LDA predicts that Co3NbRuTa [R3m] (remark: doubtful) has a magnetic moment of 0.0 μB/atom.
MACE-MPA-0 (machine-learned potential) gives BCo [I41/amd] a volume per atom of 8 Å³ per atom. When BCo (Pnma) is measured, the volume is 7.86 Å³/atom (diffraction).
PET-OMat-S+D3(BJ) (machine-learned potential) predicts that Cs4SSeTe4Tl4 [P-1] (-1.5% biaxial strain parallel to (001)) has an E(ε) − E(0) of 0.692 meV atom⁻¹ and a mean in-plane normal stress in the tension-positive convention of -0.170 GPa.
WC gives orthorhombic CuO2Sr ([001] axis strained uniaxially by -1.2%) a density of states within about 0.2 eV of the Fermi energy of 0.170 states/eV per atom, an E(ε) − E(0) of 1.300 meV atom⁻¹ and a tension-positive uniaxial stress of -2.428 GPa.
HSEsol predicts that Sr2PbB3P3O15 [C2] (+3% uniaxial strain along [100]) has a calculated lowest direct bandgap of 6.669 eV.
HSE predicts that BiNaO6Pb2 [C2/m] has a crystal density of 7.273 g/cm^3, an average distance from each atom to its closest neighbor of 2.122 Å, a unit-cell parameter a of 11.32 Å, a unit-cell edge length b of 5.815 Å, a length of lattice vector c of 5.655 Å and an angle between the a and c axes of the conventional cell of 114.5 degrees.
GGA-PBEsol gives BGaN2 [P3m1] (+1% biaxial strain parallel to (0001)) a relative change in the (0001) interplanar spacing of -0.313 %.
RPA@r2SCAN predicts that PdRuSi [P4/nmm] has a formation energy per atom of -0.3 eV per atom.